Formula & Symmetry & Case & Functional & Remark & Result & experiment \\
\hline
Zn₃P₂S₈ & #118 & structure relaxed at the r²SCAN level & evGW0 & - & computed least direct gap 4.33 eV & band gap 3.12 eV (optical) \\
fluorite CdF2 & Fm-3m & - & r2SCAN0 & - & elastic constant C33 200 GPa; elastic constant C44 26.0 GPa; elastic constant C66 26.0 GPa & C44 21.8 GPa (cubic) \\
pseudo-hollandite TlCr₅Se₈ & - & - & HSE06+D3 & D3 may have made this false & volume 21.0 Å³ per atom & volume 20.76 Å³/atom (diffraction) \\
antifluorite Mg₂Sn & #225 & - & BEEF-vdW & - & lattice constant a 6.855 Å & a = 6.76 Å (cF12) \\
B1 RbBr & - & - & rev-vdW-DF2 & - & TO phonon at Γ 91.5 cm⁻¹ & zone-centre TO phonon 2.64 THz (NaCl type, infrared absorption) \\
wurtzite ZnO & P63mc & - & PBE+D3 & - & electronic permittivity 5.15 & electronic permittivity 3.72 (wurtzite, low temperature) \\
zinc-blende GaN & #216 & - & HSE06+D3 & without LO-TO splitting & highest zone-center phonon frequency 568 cm⁻¹ & highest zone-centre phonon 552 cm⁻¹ \\
YNiAl & #189 & - & r2SCANh & - & lattice constant a 6.960 Å; lattice constant c 3.866 Å & a = 7.039 Å (single crystal, single-crystal X-ray diffraction) \\